{"formula": "lithium cobalt niobium oxide Li2Co3NbO8", "sg": "P6_3mc", "case": "uniaxial [11-20] strain of +2.4%", "xc": "GGA-PBE", "remark": "doubtful", "calculated electronic band gap [eV]": 0.80}
{"formula": "hafnium tungsten oxide Hf3WO8", "sg": "Cmmm", "case": "(001) biaxial strain, ε∥ = -1.5%, ε⊥ = 0", "xc": "GGA-PBE", "calculated electronic band gap [eV]": 0.00}
{"formula": "silver aluminum telluride AgAlTe2", "sg": "I-42d", "case": "(001) plane strained biaxially by +1.5%", "xc": "SCAN", "calculated electronic band gap [eV]": 1.32, "expt.": "unstrained AgAlTe2 (I-42d): band gap = 2.35 eV"}
{"formula": "SrZnSeTe", "sg": "R3m", "xc": "GGA-PBEsol", "calculated electronic band gap [eV]": 0.97}
{"formula": "ordered Ge0.75Si0.25", "sg": "R-3m", "case": "+3% shear, axes [11-20] and [1-100]", "xc": "LAK", "calculated electronic band gap [eV]": 0.59}
{"formula": "indium aluminum nitride InAl5N6", "sg": "P3m1", "case": "under an applied pressure of 20 GPa", "xc": "GGA-PBEsol", "calculated electronic band gap [eV]": 1.54}
{"formula": "Fe2P-type Pd2Ge", "case": "(0001) plane strained biaxially by +3%", "xc": "GGA-PBE", "calculated electronic band gap [eV]": 0.00}
{"formula": "AlBN2", "sg": "Pmmn", "xc": "GGA-PBEsol", "calculated electronic band gap [eV]": 3.29}
{"formula": "Ca3Ru2O7", "sg": "I4/mmm", "xc": "optB88-vdW", "calculated electronic band gap [eV]": 0.00}
{"formula": "calcium tungsten oxide CaWO4", "sg": "I4_1/amd", "xc": "LDA", "calculated electronic band gap [eV]": 4.27}
{"formula": "K2PO3F", "sg": "Pnma", "case": "uniaxial [100] strain of +2.4%", "xc": "HSE06@PBE", "calculated electronic band gap [eV]": 6.39}
{"formula": "manganese telluride MnTe", "sg": "Fm-3m", "case": "(111) biaxial strain, ε∥ = +1.5%, ε⊥ = 0", "xc": "HSE", "remark": "not the ground state", "calculated electronic band gap [eV]": 0.00, "expt.": "unstrained MnTe (P63/mmc): band gap = 1.3 eV (approximate)"}
{"formula": "In2Ga2P3Sb", "sg": "Amm2", "xc": "PBE+D4", "calculated electronic band gap [eV]": 0.00}
{"formula": "ferroelectric orthorhombic HfO2", "case": "(001) plane strained biaxially by +2.4%", "xc": "PBE0@PBE", "calculated electronic band gap [eV]": 7.03, "expt.": "unstrained HfO2 (phase not stated): band gap = 5.6 eV"}
{"formula": "ZrSnGe4Si2O16", "sg": "Cm", "case": "-2.4% uniaxial strain along [001], other dimensions held", "xc": "optB88-vdW", "calculated electronic band gap [eV]": 2.25}
{"formula": "rutile SnO2", "xc": "HSE", "calculated electronic band gap [eV]": 2.34, "expt.": "band gap = 3.6 eV (bulk)"}